DFT results

Formula & Space group & Case & Functional & Remark & Result & experiment \\
\hline
Sr$_3$Be$_3$Sb$_2$AsH$_3$ & R3 & - & PBEsol & - & longitudinal wave velocity of the polycrystalline aggregate 4.910 km/s; polycrystalline shear wave velocity 3.059 km/s; Debye temperature Θ$_D$ from the average sound velocity 386.4 K & - \\
ScTaIr2 & Cmmm, no. 65 & - & r2SCAN & - & cell volume per atom 16 Å³ per atom & - \\
HfTaNbMo3 & Cmm2 & - & HSE06 & - & calculated band-gap energy 0.0 eV & - \\
tetragonal BaMoO$_4$ & - & -0.75% biaxial strain in the (001) plane & PBEsol & - & total (electronic + ionic) dielectric constant 10 & unstrained BaMoO4 (I41/a): static permittivity 9.84 (microwave dielectric measurement) \\
Ta$_3$CuZn$_2$ & P4/mmm & - & PBEsol & - & average DOS within approximately ±0.2 eV of the Fermi level 0.548 states/eV per atom; Hill-averaged shear modulus G$_H$ 75.63 GPa; Young's modulus (Voigt–Reuss–Hill average) 199.2 GPa; elastic stiffness constant C$_{11}$ 284.7 GPa; elastic stiffness constant C$_{12}$ 135.2 GPa; elastic stiffness constant C$_{13}$ 139.2 GPa & - \\
V$_4$Pt & C2/m & - & r2SCAN & - & crystal density 9.802 g/cm3; ⟨d$_{NN}$⟩ 2.493 Å; a-axis lattice constant 12.13 Å; cell parameter along the b axis 4.251 Å; c-axis lattice parameter 2.637 Å; lattice angle β of the conventional cell 96.52 ° & - \\
BaPdO$_3$ & C2/m & - & vdW-DF & - & hole effective mass m$_h$* harmonically averaged over directions 2.525 m₀ & - \\
Ir$_2$Co$_4$AlGa$_5$ & I4/mmm & - & SevenNet-l3i5 (machine-learned potential) & without LO-TO splitting & highest optical phonon frequency at Γ 319 cm-1 & - \\